DFT results

Al3P2As [No. 44] by GGA-PBEsol -> V/N 21.3 Å^3/atom
B12AsP [No. 160] by r2SCAN+D4 -> V/N 8.9 Å^3/atom
RuNi [No. 166] by PET-OMat-S (machine-learned potential) -> V/N 12.5 Å^3/atom
ordered Cd0.4Zn0.6Se0.4Te0.6 [No. 160] by GGA-PBE -> V/N 29.6 Å^3/atom
ZrNb3C4 [R-3m] by PET-OMAD-S (machine-learned potential) -> V/N 11.4 Å^3/atom
InScNP [R3m] by GGA-PBEsol -> V/N 19.2 Å^3/atom
Cd3STe2 [No. 119] by Stillinger-Weber (force field) -> V/N 30.7 Å^3/atom
PtZnGa8 [No. 21] by PET-MAD-S 1.6 (machine-learned potential) -> V/N 18.5 Å^3/atom
cesium nickel trichloride [No. 194] by GGA-PBEsol -> V/N 25.5 Å^3/atom; vs observed: volume = 25.93 Å³/atom (100 K, diffraction)
ordered Al0.5Ga0.5As [No. 123] by GGA-PBE -> V/N 19.2 Å^3/atom
W2MoS4Se2 [Cm] by PET-OMat-S+D3(BJ) (machine-learned potential) -> V/N 18.3 Å^3/atom
rock-salt aluminum arsenide by GGA-PBE -> V/N 18.6 Å^3/atom; vs observed: AlAs (F-43m): volume = 22.67 Å³/atom (diffraction)